At the DFT-r2SCAN level, tau-MnAl in P4/mmm shows a largest atomic magnetic moment of 3.16 μ_B, a saturation magnetization of 0.00 T, an abs((N_↑ − N_↓)/(N_↑ + N_↓)) at EF of 0.00 % and an energy by which FM order is favored over the best competing order of -47.6 meV per magnetic atom. In experiments on MnAl (phase not stated), the saturation magnetisation is 0.704 T. In experiments on MnAl (τ, P4/mmm), the ordered moment is 1.94 μB (for Mn).
At the DFT-r2SCAN level, Sr4Sn11TcO16 in Pm (remark: the magnetic order is undecided) shows a largest atomic magnetic moment of 1.58 μ_B, a saturation magnetization of 0.06 T and an energy by which FM order is favored over the best competing order of -0.1 meV per magnetic atom.
At the r2SCAN+U level, CrV3O6 in P1 (remark: the magnetic order is undecided) shows a largest atomic magnetic moment of 2.38 μ_B and a saturation magnetization of 0.00 T.
At the r2SCAN+rVV10 level, FeNbS3 in P2_1/m shows a largest atomic magnetic moment of 2.69 μ_B, a saturation magnetization of 0.00 T and an energy by which FM order is favored over the best competing order of -116 meV per magnetic atom.
According to r2SCAN+rVV10, Sc2NiSi2 in C2/m has a largest atomic magnetic moment of 0.22 μ_B, a saturation magnetization of 0.09 T, an abs((N_↑ − N_↓)/(N_↑ + N_↓)) at EF of 27 % and an energy by which FM order is favored over the best competing order of 7 meV per magnetic atom.
At the r2SCAN+rVV10 level, Fe3Ni3B2 in P2_1 shows a largest atomic magnetic moment of 2.57 μ_B, a saturation magnetization of 1.26 T, an abs((N_↑ − N_↓)/(N_↑ + N_↓)) at EF of 36 % and an energy by which FM order is favored over the best competing order of 44 meV per magnetic atom.
At the r2SCAN+U level, MgGaVO4 in P4_122 shows a largest atomic magnetic moment of 1.51 μ_B, a saturation magnetization of 0.00 T and an energy by which FM order is favored over the best competing order of -53 meV per magnetic atom.
According to DFT-r2SCAN, Y3PtGe2 in Pnma (remark: the magnetic order is undecided) has a largest atomic magnetic moment of 0.08 μ_B, a saturation magnetization of 0.06 T and an abs((N_↑ − N_↓)/(N_↑ + N_↓)) at EF of 22 %.
At the OFR2 level, Fe5Co3 in Im-3m shows a largest atomic magnetic moment of 2.80 μ_B, a saturation magnetization of 2.43 T, an abs((N_↑ − N_↓)/(N_↑ + N_↓)) at EF of 5 % and an energy by which FM order is favored over the best competing order of 171 meV per magnetic atom.
At the DFT-r2SCAN level, LiNiO2 in C2/m (remark: the magnetic order is undecided) shows a largest atomic magnetic moment of 0.84 μ_B, a saturation magnetization of 0.35 T, an abs((N_↑ − N_↓)/(N_↑ + N_↓)) at EF of 100 % and an energy by which FM order is favored over the best competing order of 1 meV per magnetic atom.
According to r2SCAN+rVV10, KFeH4P4O14 in P-1 has a largest atomic magnetic moment of 4.01 μ_B, a saturation magnetization of 0.00 T and an energy by which FM order is favored over the best competing order of -4 meV per magnetic atom.
At the DFT-r2SCAN level, Mn(NO3)2 in Pa-3 shows a largest atomic magnetic moment of 4.28 μ_B, a saturation magnetization of 0.00 T and an energy by which FM order is favored over the best competing order of -1 meV per magnetic atom.
According to DFT-r2SCAN, NiZr2N2 in I4/mmm (remark: the magnetic order is undecided) has a largest atomic magnetic moment of 0.08 μ_B, a saturation magnetization of 0.02 T, an abs((N_↑ − N_↓)/(N_↑ + N_↓)) at EF of 6 % and an energy by which FM order is favored over the best competing order of 1 meV per magnetic atom.
According to DFT-r2SCAN, Ca12MnV7O32 in P1 (remark: the magnetic order is undecided) has a largest atomic magnetic moment of 1.44 μ_B, a saturation magnetization of 0.04 T and an energy by which FM order is favored over the best competing order of 0.0 meV per magnetic atom.
According to DFT-r2SCAN, La27Pt17Ge in P1 (remark: the magnetic order is undecided) has a largest atomic magnetic moment of 0.03 μ_B, a saturation magnetization of 0.01 T and an abs((N_↑ − N_↓)/(N_↑ + N_↓)) at EF of 1 %.
According to r2SCAN+rVV10, CrTiTe5 in P2_1/m has a largest atomic magnetic moment of 3.08 μ_B, a saturation magnetization of 0.00 T, an abs((N_↑ − N_↓)/(N_↑ + N_↓)) at EF of 0.00 % and an energy by which FM order is favored over the best competing order of -6 meV per magnetic atom.
According to DFT-r2SCAN, V16Se15Cl in Fmm2 has a largest atomic magnetic moment of 2.47 μ_B, a saturation magnetization of 0.00 T and an energy by which FM order is favored over the best competing order of -213 meV per magnetic atom.
According to DFT-r2SCAN, La17CrSn6O36 in P1 (remark: the magnetic order is undecided) has a largest atomic magnetic moment of 2.33 μ_B, a saturation magnetization of 0.03 T and an energy by which FM order is favored over the best competing order of 0.0 meV per magnetic atom.
According to DFT-PBEsol, Fe8Ni in I4/mmm has a largest atomic magnetic moment of 2.48 μ_B, a saturation magnetization of 2.32 T, an abs((N_↑ − N_↓)/(N_↑ + N_↓)) at EF of 7 % and an energy by which FM order is favored over the best competing order of 137 meV per magnetic atom.
According to DFT-r2SCAN, LaNi4As2 in P4_2/mnm (remark: the magnetic order is undecided) has a largest atomic magnetic moment of 0.14 μ_B, a saturation magnetization of 0.06 T, an abs((N_↑ − N_↓)/(N_↑ + N_↓)) at EF of 7 % and an energy by which FM order is favored over the best competing order of 1 meV per magnetic atom.
According to DFT-r2SCAN, YCr2Al20 in Fd-3m has a largest atomic magnetic moment of 1.74 μ_B, a saturation magnetization of 0.10 T, an abs((N_↑ − N_↓)/(N_↑ + N_↓)) at EF of 2 % and an energy by which FM order is favored over the best competing order of 44 meV per magnetic atom.
According to DFT-r2SCAN, Ca4Zr4Ge7BO28 in P1 (remark: the magnetic order is undecided) has a largest atomic magnetic moment of 0.54 μ_B, a saturation magnetization of 0.02 T and an energy by which FM order is favored over the best competing order of 0.0 meV per magnetic atom.
At the r2SCAN+rVV10 level, Ti4ZnBi2 in I4/mcm shows a largest atomic magnetic moment of 0.90 μ_B, a saturation magnetization of 0.40 T, an abs((N_↑ − N_↓)/(N_↑ + N_↓)) at EF of 29 % and an energy by which FM order is favored over the best competing order of 13 meV per magnetic atom.
According to r2SCAN+U, Ba7Ti20IrO36 in P1 (remark: the magnetic order is undecided) has a largest atomic magnetic moment of 1.16 μ_B, a saturation magnetization of 0.01 T and an energy by which FM order is favored over the best competing order of -45 meV per magnetic atom.
At the DFT-r2SCAN level, Gd3Y3Fe23 in R3m shows a largest atomic magnetic moment of 7.48 μ_B, a saturation magnetization of 0.83 T, an abs((N_↑ − N_↓)/(N_↑ + N_↓)) at EF of 13 % and an energy by which FM order is favored over the best competing order of -63 meV per magnetic atom. In experiments on Gd3Y3Fe23 (Th6Mn23 type, Fm-3m), the saturation moment per atom is 0.876 μB (powder, 4.2 K, Faraday magnetometry).
At the DFT-r2SCAN level, L12 Ni3Ge (remark: the magnetic order is undecided) shows a largest atomic magnetic moment of 0.05 μ_B, a saturation magnetization of 0.03 T and an energy by which FM order is favored over the best competing order of 0.0 meV per magnetic atom.
At the DFT-r2SCAN level, Ce2PdGa7 in P4mm (remark: the magnetic order is undecided) shows a largest atomic magnetic moment of 1.01 μ_B, a saturation magnetization of 0.09 T and an abs((N_↑ − N_↓)/(N_↑ + N_↓)) at EF of 17 %.
At the DFT-r2SCAN level, MnFe4SiB2 in C2/m shows a largest atomic magnetic moment of 2.57 μ_B, a saturation magnetization of 1.69 T, an abs((N_↑ − N_↓)/(N_↑ + N_↓)) at EF of 18 % and an energy by which FM order is favored over the best competing order of 49 meV per magnetic atom. In the lab, MnFe4SiB2 (alloy, tetragonal Cr5B3 type, I4/mcm) shows a saturation moment per atom of 1.065 μB (5 K, SQUID magnetometry).
At the r2SCAN+U level, NiMnV4O12 in P-1 (remark: the magnetic order is undecided) shows a largest atomic magnetic moment of 4.08 μ_B, a saturation magnetization of 0.00 T and an energy by which FM order is favored over the best competing order of 0.0 meV per magnetic atom.
According to DFT-HSE06, Ca7Ni12MnO32 in Cm (remark: the magnetic order is undecided) has a largest atomic magnetic moment of 4.10 μ_B and a saturation magnetization of 0.10 T.
According to DFT-r2SCAN, Co4Al3Sn in R-3m has a largest atomic magnetic moment of 0.87 μ_B, a saturation magnetization of 0.00 T, an abs((N_↑ − N_↓)/(N_↑ + N_↓)) at EF of 0.00 % and an energy by which FM order is favored over the best competing order of -9 meV per magnetic atom.
According to DFT-r2SCAN, LiLa2S3 in Pnma (remark: the magnetic order is undecided) has a largest atomic magnetic moment of 0.12 μ_B, a saturation magnetization of 0.05 T and an abs((N_↑ − N_↓)/(N_↑ + N_↓)) at EF of 41 %.